ordered Mg0.75Hg0.25O (space group P4/mmm, No. 123) by DFT-PBEsol → average volume per atom 11.1 A^3/atom
Al3AgNi2 (space group Cmmm, No. 65) by DFT (LDA) → lowest Γ-point phonon frequency excluding acoustic modes (imaginary reported as negative) 64.53 cm⁻¹
SnBe2GeAs4 (space group I-4, No. 82), -1% isotropic strain within the (001) plane by DFT-HSE06 → computed direct band gap 1.605 eV, total energy per atom referenced to zero strain 1.860 meV/atom, avg. in-plane stress (+ = tension) -1.442 GPa
SrYB2O6 (space group R-3) by DFT-PBEsol → K0 90 GPa
SnZn2Ba2As (space group P-6m2, No. 187), constrained to the Ba2Au2SnAs lattice by DFT-PBEsol → product of resistivity and electron mean free path along the c direction 119.5 10⁻¹⁶ Ω m²
CuPt-ordered GaAs0.5Sb0.5 (space group R3m, No. 160), +1.5% isotropic strain within the (0001) plane by DFT-PBEsol → average DOS within approximately ±0.2 eV of the Fermi level 0.039 states/eV per atom, total energy per atom referenced to zero strain 4.543 meV/atom, avg. in-plane stress (+ = tension) 1.829 GPa
TiBaF6 (space group R-3m, No. 166) by DFT-PBEsol (remark: without LO-TO splitting) → maximum zone-center phonon frequency (no LO-TO splitting) 606 cm⁻¹
SnCa2Sb2 (space group Immm, No. 71) by DFT-r2SCAN (remark: without LO-TO splitting) → maximum zone-center phonon frequency (no LO-TO splitting) 189 cm⁻¹
Cu4Ag4Ge (space group I4/mmm) by vdW-DF-cx → average volume per atom 14.5 A^3/atom
GaY3Se2 (space group Immm, No. 71), +2% isotropic strain within the (001) plane by DFT-r2SCAN → lattice parameter a 4.095 Å, b lattice parameter 5.936 Å, c-axis lattice parameter 12.49 Å, D_calc 5.408 g cm⁻³, nearest-neighbor distance averaged over all atoms 2.911 Å, minimum first-shell distance around Se 2.930 Å
K3SeO4H (space group P-43m, No. 215) by r2SCAN+D4 → computed band gap 3.22 eV
Pd3ZrSc2 (space group Immm, No. 71) by DFT-PBEsol → computed band gap 0.00 eV
Al4N3P (space group P-43m, No. 215) by r2SCAN+D3(BJ)-ATM (remark: doubtful: the gap is so narrow that the bands may be crossed or inverted) → computed direct band gap 0.215 eV
MoSnCu6Se4S4 (space group Imm2, No. 44) by PET-MAD-S 1.6 (machine-learned potential) → K0 53 GPa
ordered Sc0.75Ga0.25N (space group Cmmm, No. 65), -0.5% isotropic strain within the (010) plane by N12-SX → computed band gap 1.57 eV
Cd3Au3Ag2 (space group C2/m) by DFT-PBEsol → computed band gap 0.00 eV
CrZnF6 (space group R-3, No. 148), uniaxial strain ∥ [0001]: -2.4% by PBEsol+SOC → net spin moment 0.25 Bohr magnetons per atom
4H-ZnS, under an applied pressure of 5 GPa by DFT-PBEsol → lowest Γ-point phonon frequency excluding acoustic modes (imaginary reported as negative) 46.12 cm⁻¹, isotropic average of the lattice thermal conductivity tensor at 300 K 33.72 W/mK, phonon thermal conductivity κph in the plane normal to c at 300 K 34.54 W/mK, κph ∥ c at 300 K 32.08 W/mK, κl,avg (300 K, no isotope scattering) 38.77 W/mK; vs lab value: ZnS (F-43m) at ambient pressure: thermal conductivity = 27 W/(m K) (300 K); ZnS (wurtzite, P63mc) at ambient pressure: thermal conductivity = 27 W/(m K) (in the basal plane); ZnS (zincblende, F-43m) at ambient pressure: thermal conductivity = 26.4 W/(m K) (273 K, mineral)
ScNi2Ga2 (space group I4/mmm) by SevenNet-0 (machine-learned potential) → enthalpy of formation -0.50 eV per atom
V2Cd2O7 (space group C2/m, No. 12) by DFT (LDA) (remark: doubtful: it includes the strain energy of another functional's geometry) → enthalpy of formation -2.19 eV per atom
Ag4Cd (space group Immm), on the lattice of Ag4Zn by DFT (LDA) → average DOS within approximately ±0.2 eV of the Fermi level 0.269 states/eV per atom
PtS (space group P4_2/m, No. 84), -1.5% isotropic strain within the (001) plane by DFT-r2SCAN (remark: without LO-TO splitting) → maximum zone-center phonon frequency (no LO-TO splitting) 445 cm⁻¹
LuGeS (space group P4/nmm, No. 129) by DFT-HSE06 → average DOS within approximately ±0.2 eV of the Fermi level 0.246 states/eV per atom
alpha-InCuSe2, uniaxial strain ∥ [110]: +1.6% by r2SCAN+D3(BJ)-ATM (remark: doubtful: the gap is so narrow that the bands may be crossed or inverted) → computed direct band gap 0.037 eV; vs lab value: unstrained InCuSe2 (I-42d): band gap = 1.04 eV (298 K)